We ran PET-OMat-S (machine-learned potential) on InGeP (R3m) and found that its C44 is 11.26 GPa, its Hill-averaged Poisson ratio is 0.268, its longitudinal wave velocity of the polycrystalline aggregate is 3.313 km s⁻¹, its S-wave velocity of the polycrystalline material is 1.867 km s⁻¹ and its Debye temperature ΘD from the average sound velocity is 215.0 K.
We ran r2SCAN on LiGeP (R3m) and found that its volumetric mass density is 3.237 g/cm3, its mean NN distance is 2.501 Å, its a is 3.579 Å, its lattice parameter c is 15.33 Å and its mean distance d_avg of the 14 nearest atoms from the Li site is 3.205 Å.
We ran PBEsol on NaBaAs (P-62m) and found that its frequency of the lowest Γ-point optical mode (negative values denote imaginary frequencies) is 67.00 cm⁻¹.
We ran HSE06 on PbCuF4 (C2/m) and found that its harmonic mean of the directional hole effective masses is 1.962 mₑ and its maximum atom-resolved spin moment is 0.798 Bohr magnetons.
When Mg3Sn4GeO8 (Pm, #6) is calculated with r2SCAN+rVV10, the effective mass of electrons is 0.57 mₑ.
When LiK2F6 (P-62m) is calculated with TPSS, the density of states within about 0.2 eV of the Fermi energy is 1.764 states/eV per atom.
We ran PBEsol on NbIr2Al5 (I4/mmm, #139) and found that its C33 is 252.4 GPa, its C44 is 103.4 GPa, its Hill-averaged Poisson ratio is 0.240, its longitudinal wave velocity of the polycrystalline aggregate is 5.957 km s⁻¹, its S-wave velocity of the polycrystalline material is 3.484 km s⁻¹ and its Debye temperature ΘD from the average sound velocity is 468.4 K.
We ran vdW-DF2 on Mn3FePd4 (P2/m, #10) and found that its total magnetic moment per atom is 1.95 μB per atom.
We ran PBEsol on CaAu2SiSe4 (I222, #23) (remark: doubtful: it relaxed to a cell whose proportions differ from the given one's by over 8%) and found that its average volume per atom is 24.8 Å^3/atom.
When L10 TiRh (-1.5% [001] uniaxial strain) is calculated with r2SCAN, the a is 2.970 Å, the lattice parameter c is 3.342 Å, the volumetric mass density is 8.492 g/cm3, the mean NN distance is 2.684 Å, the minimum first-shell coordination distance d_min of Rh is 2.684 Å and the longest Rh–neighbour distance in the first coordination sphere is 2.970 Å. In experiments on unstrained TiRh (P4/mmm), a = 2.988, c = 3.35 Å (diffraction). In experiments on unstrained TiRh (phase not stated), the density is 8.31 g/cm³.
We ran rVV10 on K2Sc2Bi2S (I4/mmm, #139) and found that its frequency of the lowest Γ-point optical mode (negative values denote imaginary frequencies) is 54.88 cm⁻¹.
We ran r2SCAN+SOC on LaPdSi2 (Cmcm, #63) (biaxially strained by +2.25% in the (001) plane, cell otherwise fixed) and found that its density of states within about 0.2 eV of the Fermi energy is 0.394 states/eV per atom.
When chalcopyrite silver indium selenide is calculated with OFR2 (remark: doubtful: the gap is so narrow that the bands may be crossed or inverted), the computed E_gap is 0.10 eV. Experimentally, it has a band gap of 1.24 eV (chalcopyrite).
When B7As3Sb4 (R3, #146) (-2.4% (0001) biaxial strain) is calculated with PBEsol (remark: doubtful: two programs disagree under PBEsol), the E_strain is 18.68 meV atom⁻¹.
When Co4Au (I4/m, #87) (spin polarization neglected) is calculated with r2SCAN, the density of states within about 0.4 eV of the Fermi energy is 2.168 states/eV per atom and the E − E(FM start) is 602.2 meV per Co atom.
When CsCl-type ThBi is calculated with MACE-MPA-0 (machine-learned potential), the average volume per atom is 30.7 Å^3/atom.
When rhombohedral LaCuO3 (+0.5% (0001) biaxial strain) is calculated with r2SCAN, the computed E_gap is 0.00 eV.
When C7H6Bi2 (P21) is calculated with rVV10, the average volume per atom is 13.9 Å^3/atom.
We ran r2SCAN on Ta2Ge (I4/mmm, #139) and found that its volumetric mass density is 14.16 g/cm3, its mean NN distance is 2.815 Å, its a is 3.424 Å, its lattice parameter c is 8.695 Å and its mean distance d_avg of the 10 nearest atoms from the Ge site is 2.834 Å.
When HgMnSeTe (P3m1) is calculated with LDA, the density of states within about 0.2 eV of the Fermi energy is 0.261 states/eV per atom, the spin polarization near EF is -63.99 % and the maximum atom-resolved spin moment is 4.284 Bohr magnetons.
When K2UO4 (potassium uranate) (I4/mmm, #139) (+1% (100) biaxial strain) is calculated with r2SCAN, the E_strain is 1.647 meV atom⁻¹ and the avg. in-plane stress (+ = tension) is 1.446 GPa.
We ran sX-LDA on C6H16B2Cl4N2 (P-1) and found that its computed E_gap is 6.91 eV.
We ran HSE06+D3(BJ) on C2I4O2Pt2 (C2/c, #15) (-1.6% (010) biaxial strain) (remark: doubtful) and found that its effective mass of electrons is 1.91 mₑ.
We ran HSE06 on NaPrRuH6 (P42/mmc) and found that its total magnetic moment per atom is 0.22 μB per atom.